First-principles data

triclinic ScInTeS<sub>5</sub> (#1)
functional: DFT-PBEsol
remark: without LO-TO splitting
top optical phonon: 377 cm-1

rhombohedral Al<sub>7</sub>P<sub>6</sub>As (#160)
functional: rev-vdW-DF2
mean electron mass: 0.33 m_e

monoclinic CsKLi<sub>2</sub>ZrSe<sub>4</sub> (#3), -1% uniaxial strain parallel to [100]
functional: DFT-PBEsol
volume: 29 Å³/atom

rhombohedral Pb<sub>5</sub>SSe<sub>3</sub>Te (#160)
functional: r2SCAN+SOC
remark: doubtful: it includes the strain energy of another functional's geometry
energy of formation: -0.5 eV/atom

RbKPtC2 (P3m1)
functional: PET-MAD-S 1.6 (machine-learned potential)
elastic constant C44: 6.73 GPa
Poisson's ratio (Hill average): 0.311

orthorhombic Sr<sub>2</sub>CuO<sub>3</sub> (#71)
functional: HISS
volume: 14 Å³/atom
experiment: volume = 14.54 Å³/atom (diffraction)

hexagonal Pt<sub>2</sub>B (#194)
functional: RPA@r2SCAN
energy of formation: -0.2 eV/atom

HfTi2Ru3Al6 (Imm2)
functional: DFT-PBEsol
density: 7.001 g/cm³
mean distance to the nearest neighbour: 2.629 Å
lattice constant a: 4.342 Å
lattice constant b: 13.02 Å
lattice constant c: 6.203 Å
mean distance from Ti to its 8 nearest neighbours: 2.635 Å